## Mg6S2Se3Te (Pm, No. 6)
MACE-MPA-0 (machine-learned potential) results
formation energy from the elements: -1.23 eV/atom

## Hf2VSe6 (C2/m, No. 12)
LDA results
remark: doubtful: it includes the strain energy of another functional's geometry
formation energy from the elements: -1.06 eV/atom

## Sr2LaIn (Fm-3m, No. 225)
PBE results
formation energy from the elements: 0.03 eV/atom

## Ti3W (Fm-3m, No. 225)
MACE-MPA-0 (machine-learned potential) results
formation energy from the elements: 0.04 eV/atom

## Hf2ZrSSe5 (Cm)
optB88-vdW results
remark: doubtful: it includes the strain energy of another functional's geometry
formation energy from the elements: -1.52 eV/atom

## TaMoSe4 (P-3m1)
r2SCAN results
remark: doubtful: it includes the strain energy of another functional's geometry
formation energy from the elements: -0.83 eV/atom

## GaBSb2 (P3m1)
PBEsol results
formation energy from the elements: 0.31 eV/atom

## TiWGe (P-62m, No. 189)
PBE results
remark: doubtful: it includes the strain energy of another functional's geometry
formation energy from the elements: -0.23 eV/atom

## ZnCd4S4Se (Cm)
PBE results
formation energy from the elements: -0.68 eV/atom

## AgGaSSe (Cc, No. 9)
PBEsol results
formation energy from the elements: -0.46 eV/atom

## Zr2Si (I4/mcm, No. 140)
MACE-MPA-0 (machine-learned potential) results
formation energy from the elements: -0.78 eV/atom
experiment: formation enthalpy = -210 kJ/mol, or -0.724 eV/atom (298 K)

## YTaCl8 (P2, No. 3)
PBE+D3(BJ) results
formation energy from the elements: -1.77 eV/atom

## InGa3S4, sheet
r2SCAN results
formation energy from the elements: -0.75 eV/atom

## InGa2Al3As5P (Cm, No. 8)
optB88-vdW results
remark: doubtful: it includes the strain energy of another functional's geometry
formation energy from the elements: -0.45 eV/atom

## ordered W0.5Mo0.5O3 (P4/n, No. 85)
PBE results
remark: doubtful: it includes the strain energy of another functional's geometry
formation energy from the elements: -2.02 eV/atom

## HfTa2Nb2C5 (Imm2)
PW91 results
formation energy from the elements: -0.77 eV/atom

## RuIrGaAl (P4mm, No. 99)
PBEsol results
formation energy from the elements: -0.61 eV/atom

## Ga5AlSb6 (C222)
MACE-MPA-0+D3(BJ) (machine-learned potential) results
formation energy from the elements: -0.11 eV/atom

## monoclinic InSe (C2/m), sheet, 1 layer
LDA results
remark: doubtful: it includes the strain energy of another functional's geometry
formation energy from the elements: -0.38 eV/atom

## Ge2BiSbTe5 (Cm, No. 8)
r2SCAN results
remark: doubtful: it includes the strain energy of another functional's geometry
formation energy from the elements: -0.06 eV/atom

## Cs2SnF6 (P-3m1, No. 164)
PET-MAD-S 1.6 (machine-learned potential) results
formation energy from the elements: -3.03 eV/atom

## InGaAlP3 (P3m1, No. 156)
PBE results
formation energy from the elements: -0.40 eV/atom

## TiGeSi (F222, No. 22)
PBEsol results
remark: doubtful: it includes the strain energy of another functional's geometry
formation energy from the elements: -0.57 eV/atom

## ordered Hf0.5Ti0.5S2 (P2_12_12, No. 18)
WC results
formation energy from the elements: -1.47 eV/atom

## Sc2TiSiO7 (Cm, No. 8)
SevenNet-l3i5 (machine-learned potential) results
formation energy from the elements: -3.22 eV/atom

## Ba2ZrTiO6 (Fm-3m)
PBEsol results
formation energy from the elements: -3.31 eV/atom

## TiTaC (P3m1)
r2SCAN results
formation energy from the elements: -0.72 eV/atom

## Mo3Te2Se4, free-standing 2D crystal
PET-OMat-S (machine-learned potential) results
formation energy from the elements: -0.55 eV/atom

## Ge2NBr (Pmn21), sheet, 1 layer
LDA results
remark: doubtful: it includes the strain energy of another functional's geometry
formation energy from the elements: -0.23 eV/atom

## zinc-blende InSb (F-43m)
SevenNet-0 (machine-learned potential) results
formation energy from the elements: -0.12 eV/atom
experiment: formation enthalpy = -34.1 kJ/mol (298 K, tin solution calorimetry)

## PtNiGeSi (Pmc2_1, No. 26)
PBE results
remark: doubtful: it includes the strain energy of another functional's geometry
formation energy from the elements: -0.40 eV/atom

## TiNbO4 (I-4m2, No. 119)
PBEsol results
formation energy from the elements: -2.88 eV/atom